When delta-MoN (P63mc) (-2% uniaxial strain along [1-100]) is calculated with GGA-PBEsol, the mean atomic volume is 9.7 Å3/atom. In experiments on unstrained MoN (P63mc), the volume is 10.01 Å³/atom (diffraction). We ran MACE-MPA-0 (machine-learned potential) on Si1 Ti1 (No. 65) (-1.2% uniaxial strain along [001]) and found that its mean atomic volume is 14.4 Å3/atom. When Fe7CoPdNi5 (P4mm) (-1% biaxial strain in the (001) plane) is calculated with GGA-PBEsol, the mean atomic volume is 11.0 Å3/atom. When Cu3 S3 Se1 V1 (No. 160) (+2.25% biaxial strain in the (0001) plane) is calculated with r²SCAN, the mean atomic volume is 20.5 Å3/atom. We ran GGA-PBE on N6 Nb5 Ti1 (No. 65) and found that its mean atomic volume is 10.6 Å3/atom. When Ag2 I1 In1 N2 (No. 119) (+1% biaxial strain in the (001) plane) is calculated with vdW-DF-C09, the mean atomic volume is 17.8 Å3/atom. When Ba1 O6 Pb1 Ti2 (No. 225) is calculated with GGA-PBEsol, the mean atomic volume is 12.3 Å3/atom. We ran DFT-LDA on Ge2SiN4 (P21/m) and found that its mean atomic volume is 11.5 Å3/atom. We ran RPBE on Se1 Te1 Zn2 (No. 160) and found that its mean atomic volume is 27.5 Å3/atom. We ran RPBE+D3 on In2SeS (Pmn21) and found that its mean atomic volume is 26.2 Å3/atom. We ran MACE-MPA-0 (machine-learned potential) on Hf2 Nb1 Sc1 (No. 25) and found that its mean atomic volume is 21.4 Å3/atom. We ran WC on Cd2 Mg1 S5 Zn2 (No. 160) (at 4 GPa) and found that its mean atomic volume is 21.2 Å3/atom.